First-principles data

At the HSE06 hybrid DFT level, orthorhombic PbSrO3 in Pnma shows a calculated least direct gap of 1.41 eV. Experimentally, it has a band gap of 1.76 eV (optical).

At the SCAN level, rock-salt LaN in Fm-3m shows a calculated least direct gap of 0.18 eV.

At the B3LYP level, sulvanite NbCu3S4 (r2SCAN-optimized structure) shows a calculated least direct gap of 3.50 eV.

According to PBE0, Cr2CoO4 spinel has a calculated least direct gap of 4.69 eV. Experiment gives Cr2CoO4 (Fd-3m) a band gap of 2.5 eV (single crystal, 10 K, optical conductivity onset from reflectivity).

According to vdW-DF-cx, cerussite (PbCO3) has a calculated least direct gap of 3.35 eV. When PbCO3 (Pnma) is measured, the band gap is 4.4 eV.

According to HSE06 hybrid DFT, CaC2 in I4/mmm has a calculated least direct gap of 3.78 eV.

At the AM05 level, bertrandite Be4Si2O9H2 shows a calculated least direct gap of 6.01 eV.

According to CAM-B3LYP, diamond (C) (r2SCAN-optimized structure) has a calculated least direct gap of 10.14 eV. In experiments on C (Fd-3m), the smallest direct gap is 7.3 eV (ultraviolet reflectance with Kramers-Kronig analysis).

According to HISS, rock-salt AgBr in Fm-3m (on the r2SCAN structure) has a calculated least direct gap of 4.40 eV. When AgBr (phase not stated) is measured, the smallest direct gap is 4.44 eV (4.2 K, exciton peak plus binding energy, optical absorption).

According to LC-ωPBE, Tl3PS4 in Pnma (lattice parameters and atomic positions from r2SCAN+rVV10) has a calculated least direct gap of 7.01 eV. Measurements on it find a band gap of 2.2 eV (from P K emission and absorption edges, error 0.3 eV, X-ray emission and absorption).

At the G0W0@HSE06 level, GaLiO2 in Pna21 (r2SCAN-optimized structure) shows a calculated least direct gap of 6.69 eV. Measurements on it find a band gap of 5.6 eV (orthorhombic).

According to DD-r2SCANH with spin-orbit coupling, 2H-WSe2 (lattice parameters and atomic positions from r2SCAN+rVV10) has a calculated least direct gap of 1.72 eV. Experiment gives it a smallest direct gap of 1.78 eV (2H, single crystal, 117 K, A exciton series limit, n = 2 to 5, thickness above 200 nm, exciton absorption series).

According to r2SCAN+rVV10, Gd(NO3)(OH)2 in P21 has a calculated least direct gap of 4.11 eV.

According to HSE06, corrected for spin-orbit coupling, Sn3HgCs2Se8 in P212121 has a calculated least direct gap of 2.12 eV. Experiment gives it a band gap of 1.96 eV (orthorhombic).

At the r2SCAN0 level, lacunar spinel V4AlS8 in F-43m shows a calculated least direct gap of 2.79 eV.

At the G0W0@r2SCAN level, TlInP2Se6 in P-1 (on the r2SCAN+rVV10 structure) shows a calculated least direct gap of 2.61 eV.

At the r2SCAN meta-GGA level, Ti5Sr2Ba3O15 in C2/m shows a calculated least direct gap of 2.32 eV. Measurements on Ba0.6Sr0.4TiO3 (alloy, Pm-3m) find a smallest direct gap of 3.55 eV (film, optical transmission).

At the r2SCAN0 level, FeCuSe2 in P-42m (r2SCAN-optimized structure) shows a calculated least direct gap of 2.50 eV.

According to BLYP, orthorhombic Fe2CuS3 has a calculated least direct gap of 0.33 eV.

At the DFT (PBE) level, CaB3O3(OH)5·4H2O in P21/c shows a calculated least direct gap of 5.17 eV.

According to LC-ωPBE, orthorhombic SiSe2 in Ibam (lattice parameters and atomic positions from r2SCAN+rVV10) has a calculated least direct gap of 7.90 eV.

According to r2SCANh, EuZn2P2 in P-3m1 has a calculated least direct gap of 0.80 eV.

At the PBE0 level, corundum-type Ta2Mg4O9 (r2SCAN-optimized structure) shows a calculated least direct gap of 6.74 eV.

At the HISS level, rutile SnO2 in P42/mnm (r2SCAN-optimized structure) shows a calculated least direct gap of 4.02 eV. Measurements on it find a band gap of 3.8 eV (rutile, powder, UV-vis-NIR diffuse reflectance).

At the r2SCANh level, KH3Se2O6 in Pbcn (lattice parameters and atomic positions from r2SCAN+rVV10) shows a calculated least direct gap of 5.87 eV. In the lab, it shows an optical gap of 4.88 eV (single crystal, 293 K, optical absorption edge).

At the r2SCAN0 level, BaTi5O11 in P21/c shows a calculated least direct gap of 5.45 eV.

At the revPBE+D3 level, zinc-blende CdTe in F-43m shows a calculated least direct gap of 0.88 eV. When CdTe (F-43m) is measured, the band gap is 1.5 eV (bulk).

At the r2SCAN+rVV10 level, grossular (Al2Ca3Si3O12) shows a calculated least direct gap of 5.86 eV.

At the MS2 level, Cu2BaGeS4 in P3121 shows a calculated least direct gap of 1.37 eV. In experiments on it, the band gap is 2.47 eV (powder).

At the RPBE level, NbCsB2O6 in Pmn21 shows a calculated least direct gap of 4.04 eV.

According to B3LYP, V2MnO4 in Fd-3m has a calculated least direct gap of 2.85 eV.

At the vdW-DF2 level, Ba4Ge3S9Cl2 in P63 shows a calculated least direct gap of 2.05 eV. Experiment gives Ba4Ge3S9Cl2 (P63) a band gap of 2.91 eV (hexagonal).